First-principles data

hexagonal perovskite Ta4Ba5O15, Ba-site Hf (site 1 of 3), 1 in 5; HSE06; computed largest Eg near the Fermi energy: 3.353 eV; computed energy gap between occupied and unoccupied states: 0.707 eV; vs observed: undoped Ta4Ba5O15 (layered perovskite type, P-3m1): band gap = 3.9 eV (powder)
ZrAg2K2S4 (space group C2); revPBE0; computed largest Eg near the Fermi energy: 3.805 eV; computed energy gap between occupied and unoccupied states: 3.805 eV
Cd3SSeTe (space group Pm), neutral Te interstitial, 24-atom cell; DD-RSH-CAM; computed largest Eg near the Fermi energy: 1.523 eV; computed energy gap between occupied and unoccupied states: 1.523 eV
In3Ga3P4As2 (space group Pmm2); HSE06; computed largest Eg near the Fermi energy: 1.295 eV; computed energy gap between occupied and unoccupied states: 1.295 eV
GaAlPSb (space group P-4m2); AK13; computed largest Eg near the Fermi energy: 1.452 eV; computed energy gap between occupied and unoccupied states: 1.452 eV
MgCd4Hg3S8 (space group P3m1), neutral Hg-on-Cd antisite (site 4 of 4), 48-atom cell; DSH; computed largest Eg near the Fermi energy: 1.707 eV; computed energy gap between occupied and unoccupied states: 1.707 eV
Sn3GeO5 (space group P2_1), neutral vacancy on the O sublattice (site 2 of 5), 36-atom cell; optB86b-vdW; computed largest Eg near the Fermi energy: 1.429 eV; computed energy gap between occupied and unoccupied states: 1.429 eV
Tl2SeI4 (space group I4/mmm); HSE06; computed largest Eg near the Fermi energy: 2.014 eV; computed energy gap between occupied and unoccupied states: 2.014 eV
Al2ScYN4 (space group P2/m); r²SCAN; computed largest Eg near the Fermi energy: 1.039 eV; computed energy gap between occupied and unoccupied states: 1.039 eV
cuprite (copper(I) oxide), Cu-site Be, 6.25% Be; r2SCAN+D3(BJ)-ATM; computed largest Eg near the Fermi energy: 0.625 eV; computed energy gap between occupied and unoccupied states: 0.000 eV; vs observed: undoped Cu2O (cuprite, Pn-3m): band gap = 2.2 eV
α-CuI2O6, O-site F (site 3 of 6), 1 in 24; PBEsol; computed largest Eg near the Fermi energy: 0.958 eV; computed energy gap between occupied and unoccupied states: 0.000 eV
CuBa2TeO6 (space group C2/m), neutral vacancy on the Ba sublattice (12-fold site), 40-atom cell; PBEsol (remark: doubtful: the moment doesn't fit the electron count, so bands are partly filled on this k-mesh); computed largest Eg near the Fermi energy: 0.727 eV; computed energy gap between occupied and unoccupied states: 0.000 eV
Ag6GeSO8 (space group I4_1/amd), Ag-site Te (5-fold site), 1 in 12; PBEsol0; computed largest Eg near the Fermi energy: 1.538 eV; computed energy gap between occupied and unoccupied states: 1.538 eV; net μ_spin per cell: 1 μB; max. atomic spin moment ms: 0.190 μB
Bi4S3Te3 (space group Cm); r2SCAN+D3(BJ); computed largest Eg near the Fermi energy: 0.556 eV; computed energy gap between occupied and unoccupied states: 0.556 eV; vs observed: Bi2Te1.5S1.5 (alloy, R-3m): band gap = 0.2 eV (ARPES at 10-80 K)
Sn3HfS8 (space group Pm); PBE0-1/3; computed largest Eg near the Fermi energy: 2.322 eV; computed energy gap between occupied and unoccupied states: 2.322 eV
K2Sb2SeTe3 (space group P1); HSE06; computed largest Eg near the Fermi energy: 1.341 eV; computed energy gap between occupied and unoccupied states: 1.341 eV
NiRhF6 (space group P312), neutral F interstitial, 24-atom cell; HSE12s (remark: doubtful); computed largest Eg near the Fermi energy: 2.631 eV
InLi2NaF6 (space group R3), Li-site Mg (site 1 of 2), 1 in 8; HSE06; computed largest Eg near the Fermi energy: 6.887 eV; computed energy gap between occupied and unoccupied states: 0.000 eV
silver aluminium sulfide (space group P3m1), Ag-site Fe, 1 in 9; HSE06; computed largest Eg near the Fermi energy: 1.298 eV; computed energy gap between occupied and unoccupied states: 1.298 eV; net μ_spin per cell: 3 μB; max. atomic spin moment ms: 2.796 μB; vs observed: undoped AgAlS2 (I-42d): band gap = 3.13 eV (single crystal, room-temperature gap)
Mo2Zn3O9 (space group P2_1/m), Zn-site Ag (site 3 of 3), 1 in 6; M06-SX (remark: doubtful); computed largest Eg near the Fermi energy: 2.877 eV
CuBaAsS4 (space group I-4); HSE06; computed largest Eg near the Fermi energy: 2.448 eV; computed energy gap between occupied and unoccupied states: 2.448 eV
orthorhombic germanium monosulfide; sX-LDA; computed largest Eg near the Fermi energy: 1.339 eV; computed energy gap between occupied and unoccupied states: 1.339 eV; vs observed: band gap = 1.65 eV (orthorhombic, direct)
Bi2Pt2O7 (space group Fd-3m), Cd substituting for Bi, 1 in 8; r2SCAN+rVV10; computed largest Eg near the Fermi energy: 1.014 eV; computed energy gap between occupied and unoccupied states: 0.000 eV
Bi2MgSrCs2 (space group P-4m2), Mg-site Al, 1 in 4; HSE06; computed largest Eg near the Fermi energy: 0.709 eV; computed energy gap between occupied and unoccupied states: 0.000 eV